Computed values

MS0 run on NaSrHfBiO6 in F-43m finished: volume = 14 Å³ per atom
SCAN+rVV10 run on scandium palladium antimonide Sc2PdSb3 in P-4m2 finished: volume = 22 Å³ per atom
MACE-MPA-0 (machine-learned potential) run on Nb-Sn compound Nb7Sn in I4/mmm, (110) in-plane biaxial strain of +2.4% finished: volume = 19 Å³ per atom
DFT-PBEsol run on B19 TiPt in Pmma finished: volume = 15 Å³ per atom [experiment: TiPt (Pm-3m): volume = 16.26 Å³/atom (diffraction)]
DFT (LDA) run on W-Fe-Ni compound WFe2Ni in P4/mmm, (001) in-plane biaxial strain of +0.8% (remark: doubtful) finished: volume = 11 Å³ per atom
MS1 run on NaCl-type PuSb finished: volume = 29 Å³ per atom [experiment: volume = 30.15 Å³/atom (diffraction)]
SevenNet-l3i5 (machine-learned potential) run on ScBi2O4Cl in P4/mmm finished: volume = 16 Å³ per atom
SCAN+rVV10 run on L12 FePt3 (remark: not the ground state) finished: volume = 14 Å³ per atom [experiment: volume = 14.42 Å³/atom (diffraction)]
DFT-r2SCAN run on YCuSnS3 in P21/m finished: volume = 22 Å³ per atom
DFT-r2SCAN run on YAsS in Pnma finished: volume = 21 Å³ per atom
DFT (LDA) run on scandium niobium oxide ScNbO4 in Cmmm, -0.8% uniaxial deformation along [100] finished: volume = 11 Å³ per atom
PET-OMat-S+D3(BJ) (machine-learned potential) run on C14H8Hg2I4S6 in P-1, (001) in-plane biaxial strain of +1.5% finished: volume = 18 Å³ per atom [experiment: unstrained C14H8Hg2I4S6 (P-1): volume = 17.91 Å³/atom (100 K, diffraction)]